{"formula": "omega-phase titanium", "xc": "HSE12s", "calculated bandgap energy [eV]": 0.00, "measured": "Ti (hexagonal): band gap 0 eV (a metal, no gap)"}
{"formula": "Ta4CrW3N4", "sg": "#107", "case": "+1.5% (001) biaxial strain", "xc": "HSE06 hybrid DFT", "calculated bandgap energy [eV]": 0.00}
{"formula": "Mg2GdLi", "sg": "#139", "xc": "WC", "near-Fermi-level density of states (DOS, window half-width ≈ 0.4 eV) [states/eV per atom]": 1.333, "maximum local spin moment [Bohr magnetons]": 7.208}
{"formula": "Cr3Pb3STe5", "sg": "#8", "xc": "r2SCAN meta-GGA", "E_f [eV atom⁻¹]": -0.38}
{"formula": "C6H3Cl3", "sg": "#15", "case": "-1.6% (001) biaxial strain", "xc": "PET-OMat-S+D3(BJ) (machine-learned potential)", "energy relative to the unstrained structure [meV atom⁻¹]": 0.465, "⟨σ∥⟩ (tension positive) [GPa]": -0.278}
{"formula": "NbAg2", "sg": "#191", "case": "fixed NbCu2 cell", "xc": "r2SCAN meta-GGA", "elastic constant C13 [GPa]": 240.3, "elastic constant C33 [GPa]": 724.4, "elastic constant C44 [GPa]": 97.51, "νH": 0.341, "polycrystalline P-wave velocity [km s⁻¹]": 7.040, "aggregate shear-wave velocity VS [km s⁻¹]": 3.460}
{"formula": "AlCrRh4Ga2", "sg": "P4/mmm", "case": "at 9 GPa", "xc": "HSE06 hybrid DFT", "calculated bandgap energy [eV]": 0.00}
{"formula": "TaRu7", "sg": "#225", "xc": "r2SCAN meta-GGA", "calculated bandgap energy [eV]": 0.00}
{"formula": "InAl5SbAs5", "sg": "#156", "xc": "SevenNet-0 (machine-learned potential)", "cell volume per atom [A^3/atom]": 25.6}
{"formula": "ZrGe5N8", "sg": "#82", "xc": "PET-MAD-S 1.6 (machine-learned potential)", "E_f [eV atom⁻¹]": -0.31}
{"formula": "chalcopyrite magnesium silicon phosphide", "sg": "#122", "case": "+1% axial strain along [100] at fixed cross-section", "xc": "DD-PBE0", "calculated min. direct gap [eV]": 1.917, "50th-percentile optical transition energy [eV]": 5.301, "measured": "unstrained MgSiP2 (chalcopyrite, I-42d): band gap 2.34 eV (UV-vis-NIR transmittance)"}
{"formula": "Mn4FePtPd4", "sg": "#99", "xc": "AM05", "remark": "not the ground state", "near-Fermi-level density of states (DOS, window half-width ≈ 0.2 eV) [states/eV per atom]": 0.517, "spin polarization near the Fermi level [%]": -34.19, "maximum local spin moment [Bohr magnetons]": 3.909}
{"formula": "Hg4Se3S", "sg": "Pm", "xc": "MVS", "50th-percentile optical transition energy [eV]": 5.106}
{"formula": "Ga8NAs4Sb3", "sg": "#160", "xc": "r2SCAN meta-GGA", "cell volume per atom [A^3/atom]": 23.6}
{"formula": "delta′-NbN", "sg": "P63/mmc", "case": "at 1.5 GPa", "xc": "MS0", "near-Fermi-level density of states (DOS, window half-width ≈ 0.2 eV) [states/eV per atom]": 0.286, "average Fermi velocity [10⁵ m/s]": 4.473}
{"formula": "CuMn2InTe4", "sg": "#121", "xc": "HSE06 hybrid DFT", "calculated min. direct gap [eV]": 1.871, "hole effective mass (harmonic mean over directions) [m_0]": 0.404, "maximum local spin moment [Bohr magnetons]": 4.596}